{"formula": "Ir3O8", "sg": "Cmmm", "xc": "DFT-r2SCAN", "density of states N(E) averaged over approximately E_F ± 0.4 eV [states/eV per atom]": 0.692}
{"formula": "Ge3N8Si3", "sg": "C2", "case": "+1% uniaxial deformation along [100], cell otherwise fixed", "xc": "GLLB-SC", "CBM effective mass [mₑ]": 0.33}
{"formula": "Co2Ni2RuSi10", "sg": "R3m", "case": "under uniaxial strain of -1.5% in the [1-100] direction", "xc": "DFT-PBEsol", "density of states N(E) averaged over approximately E_F ± 0.4 eV [states/eV per atom]": 0.264, "E_strain [meV per atom]": 1.211, "uniaxial stress (+ tensile, − compressive) [GPa]": -2.248}
{"formula": "LiCrAsBr", "sg": "P3m1", "case": "on the lattice of LiCrAsI", "xc": "PBEsol+U", "maximum atom-resolved spin moment [μ_B]": 3.730}
{"formula": "clinopyroxene GeMgO3", "sg": "C2/c", "case": "under uniaxial strain of +3.6% in the [001] direction", "measured": "unstrained GeMgO3 (Pbca): optical gap 5.68 eV (polycrystal, 295 K, diffuse reflectance)", "xc": "HSE06@PBE", "calculated electronic band gap [eV]": 4.35}
{"formula": "TlV2CrF11", "sg": "C2/m", "xc": "DFT-r2SCAN", "total magnetic moment per atom [μB/atom]": 0.13}
{"formula": "PbTe3Zn2", "sg": "P3m1", "xc": "HSE06@PBE", "calculated electronic band gap [eV]": 1.36}
{"formula": "LaGa6", "sg": "P4/nbm", "xc": "MACE-MPA-0 (machine-learned potential)", "formation energy [eV/atom]": -0.38}
{"formula": "CN2NbW2", "sg": "C2", "case": "strained +2.25% in shear between [100] and [010]", "xc": "DFT-r2SCAN", "density of states N(E) averaged over approximately E_F ± 0.2 eV [states/eV per atom]": 0.295, "E_strain [meV per atom]": 3.709, "σ_shear [GPa]": 5.103}
{"formula": "ZrMoN2", "sg": "P-6m2", "case": "-1% biaxial strain in the (0001) plane", "xc": "PET-OMAD-S (machine-learned potential)", "atomic volume [Å³ per atom]": 10.6}
{"formula": "SSeZn2", "sg": "R3m", "xc": "Stillinger-Weber (force field)", "atomic volume [Å³ per atom]": 21.4}
{"formula": "BCo2", "sg": "I4/mcm", "case": "(001) biaxial strain, ε = +3%", "xc": "DFT-PBE", "remark": "doubtful", "E_strain [meV per atom]": 20.11}
{"formula": "Ca4GdGe2Si", "sg": "I4/mcm", "xc": "PBE+U", "formation energy [eV/atom]": -0.55}
{"formula": "MoS4V", "case": "2D slab", "xc": "DFT-r2SCAN", "work function [eV]": 6.06}
{"formula": "BaMnS3", "sg": "P63/mmc", "case": "spin polarization neglected", "xc": "DFT-PBEsol", "density of states N(E) averaged over approximately E_F ± 0.2 eV [states/eV per atom]": 1.013}
{"formula": "As", "sg": "Pm-3m", "xc": "DFT-r2SCAN", "density of states N(E) averaged over approximately E_F ± 0.2 eV [states/eV per atom]": 0.386}
{"formula": "FeNi4Pt", "sg": "P3m1", "case": "(0001) biaxial strain, ε = -0.5%", "xc": "DFT-PBE", "density of states N(E) averaged over approximately E_F ± 0.2 eV [states/eV per atom]": 1.361, "degree of spin polarisation around E_F [%]": -72.82, "maximum atom-resolved spin moment [μ_B]": 2.550}
{"formula": "Al2GaInSe6", "sg": "R3", "case": "under uniaxial strain of -1% in the [11-20] direction", "xc": "GW (G0W0 from PBEsol)", "remark": "doubtful: the step to a band edge, which was taken from another method's bands, may not hold here", "calculated direct band gap [eV]": 0.989}
{"formula": "Pb2BiNbO6", "sg": "P4/mmm", "xc": "DFT (LDA)", "density of states N(E) averaged over approximately E_F ± 0.2 eV [states/eV per atom]": 0.214}
{"formula": "AlO3Sc perovskite", "case": "under uniaxial strain of +3% in the [001] direction", "xc": "DFT-PBEsol", "E_strain [meV per atom]": 7.913, "uniaxial stress (+ tensile, − compressive) [GPa]": 9.411}
{"formula": "O2Ti", "sg": "P42/nmc", "case": "lattice parameters set to HfO2 values", "measured": "unstrained O2Ti (anatase, I41/amd): hole mass 0.8 m_e (298 K)", "xc": "r2SCAN+SOC", "hole conductivity effective mass (directional harmonic mean) [mₑ]": 1.239}
{"formula": "ClIn", "sg": "Cmcm", "case": "under uniaxial strain of -1.2% in the [010] direction", "measured": "unstrained ClIn (red, Cmcm): density 4.18 g/cm³ (298 K)", "xc": "DFT-PBEsol", "a [Å]": 4.254, "b [Å]": 11.75, "cell length c [Å]": 4.386, "theoretical density [g/cm^3]": 4.553, "mean distance to the closest neighbouring atom [Å]": 2.818, "shortest In–neighbor distance in the first coordination shell [Å]": 2.818}
{"formula": "MgO2Zn", "sg": "Pm", "case": "(010) biaxial strain, ε = +2%", "xc": "DFT-PBE", "CBM effective mass [mₑ]": 0.25}
{"formula": "In3O14Si2Sr3Ta", "sg": "P321", "xc": "SevenNet-l3i5+D3(BJ) (machine-learned potential)", "remark": "doubtful: the cell is unstable against strain in DFT", "incompressibility [GPa]": 94}
{"formula": "C5Hf2Ti4", "sg": "R-3m", "xc": "DFT-PBEsol", "density of states N(E) averaged over approximately E_F ± 0.4 eV [states/eV per atom]": 0.467}
{"formula": "zinc-blende CdTe", "case": "under uniaxial strain of +1.6% in the [001] direction", "xc": "MACE-MPA-0 (machine-learned potential)", "lowest zone-center optical phonon frequency (negative if imaginary) [cm⁻¹]": 122.1}
{"formula": "O6Ti3V", "sg": "Pm", "xc": "DFT-PBEsol", "atomic volume [Å³ per atom]": 10.4}
{"formula": "CoSi2Ta", "sg": "Pmmm", "xc": "DFT-PBE", "formation energy [eV/atom]": -0.21}
{"formula": "B4Hf3NZr2", "sg": "R3m", "xc": "SevenNet-l3i5 (machine-learned potential)", "formation energy [eV/atom]": -0.71}
{"formula": "epsilon-H2Ti", "sg": "I4/mmm", "xc": "revPBE", "remark": "doubtful", "⟨v_F⟩ [10⁵ m/s]": 1.994}
{"formula": "AgCl2Na", "sg": "R-3m", "xc": "DFT-PBEsol", "atomic volume [Å³ per atom]": 21.1}
{"formula": "Al2Sc3N5", "sg": "C2/m", "xc": "WC", "remark": "doubtful: it includes the strain energy of another functional's geometry", "formation energy [eV/atom]": -1.70}